Simulation summary

Within r2SCAN, PtRh2Ti3 (space group P4/mmm) is found to have a N(E) within ~0.2 eV of EF of 1.104 states/eV per atom, a Drude plasma energy ħω_p averaged over directions of 4.853 eV, a ħω_p,ab of 4.684 eV, an unscreened plasma frequency along c of 5.173 eV, a mean ρ0 × λ over crystal directions of 7.447 10⁻¹⁶ Ω m² and a ρλ figure of merit for basal-plane transport of 7.668 10⁻¹⁶ Ω m².
HfS6Ti2 (space group P-31m) was studied in vdW-DF-C09, where its average volume per atom equals 19.4 Å^3/atom.
BaO3PtSr (space group C2/m) was studied in vdW-DF2, where its average volume per atom equals 17.9 Å^3/atom.
Measurements on unstrained ZnS (2H, P63mc) find a band gap of 3.91 eV (2 K, gap at Gamma). wurtzite ZnS (space group P63mc) (-1% biaxial strain in the (10-10) plane) was studied in HSE06, where its calculated direct band gap equals 3.348 eV.
Within PBEsol, Br6KSn2Tl (space group R3) is found to have a volumetric mass density of 4.414 g/cm3, a mean nearest-neighbor separation of 2.968 Å, an a of 7.926 Å, a c-axis length of 19.92 Å, a mean separation ⟨d⟩ between thallium and its 6 closest neighbors of 3.313 Å and a mean separation ⟨d⟩ between potassium and its 6 closest neighbors of 3.332 Å.
Within PBEsol, Mn6MoPt3W2 (space group C2/m) is found to have a bulk modulus K of 280 GPa.
Within r2SCAN, Ag2BaInMg (space group I-4m2) is found to have a min. optical phonon freq. at Γ (imag. as negative) of 69.67 cm^-1, a basal-plane resistivity due to electron-phonon scattering at room temperature of 18.27 uOhm cm, a phonon-limited resistivity along the c axis at room temperature of 37.88 uOhm cm, a total EPC strength λ of 0.416 and an electron mean free path λ (300 K) of 7.506 nm.
Si3Zn (space group P-6m2) was studied in r2SCAN, where its volumetric mass density equals 4.325 g/cm3, its mean nearest-neighbor separation equals 2.608 Å, its a equals 2.608 Å, its c-axis length equals 9.751 Å and its avg. NN distance at the Si site (12 neighbors) equals 2.719 Å.
Within r2SCAN+D3(BJ), chalcopyrite zinc tin nitride (space group I-42d) (-0.5% (001) biaxial strain) is found to have an average volume per atom of 13.3 Å^3/atom.
Within vdW-DF-C09, LiVO2 (space group R-3m) is found to have a N(E) within ~0.2 eV of EF of 0.532 states/eV per atom and an average Fermi velocity of 2.846 10⁵ m/s.
AgIn (space group P2_1/m) was studied in HSE06, where its average volume per atom equals 21.2 Å^3/atom.
Within AK13, Mg5NiO6 (space group C2/m) is found to have a maximum spin magnetic moment on a single atom of 1.635 μB.
As2AuIn3Te2 (space group P-4m2) (pressurized to 2 GPa) was studied in HISS, where its calculated Eg equals 0.37 eV.
Within r2SCAN+D3(BJ)-ATM, SrHfF6 (space group Fm-3m) (started as Fm-3m) (remark: without LO-TO splitting) is found to have a top zone-centre optical mode of 632 cm^-1.
Measurements on Na3Sb (hexagonal, P63/mmc) find a band gap of 1.1 eV (n-type photocathode). cubic sodium antimonide (under uniaxial strain of -1% in the [001] direction) was studied in LDA, where its calculated direct band gap equals 0.584 eV.
AsCaH (space group Pnma) was studied in LDA, where its hole eff. mass (directional harmonic avg.) equals 0.245 m0, its modulus of rigidity (Hill average) equals 27.55 GPa, its modulus of elasticity (Hill average) equals 68.96 GPa, its Poisson's ratio νH in the Hill approximation equals 0.252 and its polycrystalline longitudinal sound velocity equals 4.793 km/s.
CrB-type GeY (space group Cmcm) ((001)-plane biaxial strain: +1.6%, cell clamped out of plane) was studied in HSE06, where its N(E) within ~0.2 eV of EF equals 0.392 states/eV per atom, its average Fermi velocity equals 5.726 10⁵ m/s, its E_strained − E_unstrained equals 7.535 meV atom⁻¹ and its average in-plane normal stress (+ tensile, − compressive) equals 3.155 GPa.
Within r2SCAN, Al2Co3Nb (space group P4/mmm) (pressurized to 5 GPa) is found to have a N(E) within ~0.2 eV of EF of 0.442 states/eV per atom.
Measurements on unstrained O7Si2SrZr (P21/c) find a volume of 13.28 Å³/atom (295 K, diffraction). Within rigid-ion Morse (force field), O7Si2SrZr (space group C2) (-1% (001) biaxial strain) is found to have an average volume per atom of 13.0 Å^3/atom.
HfMo2SiC4 (space group P3m1) was studied in SevenNet-l3i5 (machine-learned potential) (remark: doubtful: it relaxed to a cell whose proportions differ from the given one's by over 8%), where its stiffness matrix element C44 equals 42.14 GPa, its Poisson's ratio νH in the Hill approximation equals 0.384, its polycrystalline longitudinal sound velocity equals 5.953 km/s, its transverse elastic wave velocity in the polycrystal equals 2.587 km/s and its Debye temperature ΘD from the average sound velocity equals 369.3 K.
When Cl6NS2Sb (Immm) at ambient pressure is measured, the volume is 26.22 Å³/atom (diffraction). Within PET-OMat-S+D3(BJ) (machine-learned potential), Cl6NS2Sb (space group Immm) (pressurized to 0.5 GPa) is found to have an average volume per atom of 24.6 Å^3/atom.
Within PBEsol, CdHgMgTe3 (space group Cm) (remark: doubtful) is found to have an average ε∞ of 9.353 and an orientationally averaged refractive index in the long-wavelength limit of 3.058.
Within PBEsol, GeP2Sr (space group I-42d) is found to have a hole eff. mass (directional harmonic avg.) of 0.299 m0, a modulus of rigidity (Hill average) of 16.02 GPa, a modulus of elasticity (Hill average) of 43.59 GPa, a stiffness matrix element C11 of 123.3 GPa and a stiffness matrix element C12 of 54.17 GPa.
BaBrNSr (space group R-3m) was studied in TASK, where its calculated direct band gap equals 2.588 eV.